Simulation summary

We ran GGA-PBEsol on Ge₃Si₃N₈ [R3] ((101̄0)-plane biaxial strain: +2%) and found that its c-axis length is 5.871 Å, its theoretical density is 4.591 g/cm3, its mean nearest-neighbour distance is 1.777 Å, its shortest N nearest-neighbour distance is 1.747 Å, its distance from nitrogen to the furthest atom in its first coordination sphere is 1.882 Å and its strain along the (101̄0) plane normal is -1.365 %.

In experiments on unstrained WB2 (W2B5 type, P63/mmc), a = 2.985, c = 13.878 Å (arc-melted, X-ray powder diffraction). In experiments on unstrained WB2 (hexagonal), the density is 12.75 g/cm³. When hP12-WB2 [P63/mmc] (-2.4% biaxial strain in the (10-10) plane) is calculated with r²SCAN, the c-axis length is 13.64 Å, the theoretical density is 12.87 g/cm3, the mean nearest-neighbour distance is 1.913 Å, the shortest W nearest-neighbour distance is 2.182 Å, the distance from tungsten to the furthest atom in its first coordination sphere is 2.356 Å and the strain along the (101̄0) plane normal is 1.357 %.

When Fe5Co2MnNi2 [P4/mmm] (-3% uniaxial strain along [100]) is calculated with GGA-PBEsol, the c-axis length is 13.44 Å, the theoretical density is 8.658 g/cm3, the mean nearest-neighbour distance is 2.416 Å, the shortest Mn nearest-neighbour distance is 2.424 Å, the distance from manganese to the furthest atom in its first coordination sphere is 2.939 Å and the average strain perpendicular to the loading direction is 1.443 %.

When unstrained Ga7Te10 (R32) is measured, a = 14.323, c = 17.855 Å (diffraction). We ran r²SCAN on Ga7Te10 [R32] (+2.4% uniaxial strain along [1-100]) and found that its c-axis length is 17.97 Å, its theoretical density is 5.211 g/cm3, its mean nearest-neighbour distance is 2.609 Å, its shortest Te nearest-neighbour distance is 2.560 Å, its distance from tellurium to the furthest atom in its first coordination sphere is 2.705 Å and its average strain perpendicular to the loading direction is -0.395 %.

We ran r²SCAN on Sr₂IrVO₆ (strontium iridium vanadium oxide) [I4/m] ((110)-plane biaxial strain: +2%) and found that its c-axis length is 8.007 Å, its theoretical density is 7.061 g/cm3, its mean nearest-neighbour distance is 2.048 Å, its shortest Ir nearest-neighbour distance is 2.006 Å, its distance from iridium to the furthest atom in its first coordination sphere is 2.062 Å and its strain along the (110) plane normal is -1.565 %.

We ran GGA-PBE on Fe2CoNi [P4/mmm] (remark: doubtful) and found that its c-axis length is 5.453 Å.

When Mg₂Zn₃O₅ (magnesium zinc oxide) [R3m] ((112̄0)-plane biaxial strain: -0.75%) is calculated with GGA-PBEsol, the c-axis length is 39.12 Å, the theoretical density is 4.580 g/cm3, the mean nearest-neighbour distance is 1.966 Å, the shortest Zn nearest-neighbour distance is 1.967 Å, the distance from zinc to the furthest atom in its first coordination sphere is 1.977 Å and the strain along the (112̄0) plane normal is 0.695 %.

Experimentally, unstrained NaCuO (I4/mmm) has a = 8.861, c = 4.666 Å (diffraction). When NaCuO (sodium copper oxide) [I4/mmm] (ε_[100] = -3%, uniaxial) is calculated with GGA-PBE, the c-axis length is 4.767 Å, the theoretical density is 3.665 g/cm3, the mean nearest-neighbour distance is 2.022 Å, the shortest O nearest-neighbour distance is 1.845 Å, the distance from oxygen to the furthest atom in its first coordination sphere is 1.848 Å and the average strain perpendicular to the loading direction is 0.925 %.

We ran GGA-PBE on Y₂CrMnO₆ (yttrium chromium manganese oxide) [P6̄m2] ((101̄0)-plane biaxial strain: +1.2%) and found that its c-axis length is 11.80 Å, its theoretical density is 4.924 g/cm3, its mean nearest-neighbour distance is 2.018 Å, its shortest Y nearest-neighbour distance is 2.269 Å, its distance from yttrium to the furthest atom in its first coordination sphere is 2.300 Å and its strain along the (101̄0) plane normal is -1.266 %.

When Co₃Ni₂Si₁₀ (cobalt nickel silicide) [R3̄m] ((112̄0)-plane biaxial strain: -3%) is calculated with LDA, the c-axis length is 44.61 Å, the theoretical density is 5.323 g/cm3, the mean nearest-neighbour distance is 2.227 Å, the shortest Si nearest-neighbour distance is 2.204 Å, the distance from silicon to the furthest atom in its first coordination sphere is 2.647 Å and the strain along the (112̄0) plane normal is 2.318 %.

As measured, unstrained Sb2SeTe2 (rhombohedral tetradymite, R-3m) has a = 4.178, c = 29.896 Å (300 K, hexagonal setting, powder XRD). When tetradymite-type Sb₂SeTe₂ [R3̄m] (ε_[112̄0] = +1.5%, uniaxial) is calculated with PBE+D3(BJ), the c-axis length is 29.12 Å, the theoretical density is 6.433 g/cm3, the mean nearest-neighbour distance is 2.986 Å, the shortest Te nearest-neighbour distance is 2.985 Å, the distance from tellurium to the furthest atom in its first coordination sphere is 2.993 Å and the average strain perpendicular to the loading direction is -0.499 %.

As measured, InSb (P63mc) has a = 4.571, c = 7.522 Å (nanostructure, X-ray diffraction). As measured, unstrained InSb (F-43m) has a density of 5.77 g/cm³ (300 K). We ran GGA-PBE on wurtzite indium antimonide (ε_[112̄0] = +3.6%, uniaxial) and found that its c-axis length is 7.656 Å, its theoretical density is 5.291 g/cm3, its mean nearest-neighbour distance is 2.872 Å, its shortest In nearest-neighbour distance is 2.872 Å, its distance from indium to the furthest atom in its first coordination sphere is 2.903 Å and its average strain perpendicular to the loading direction is -0.953 %.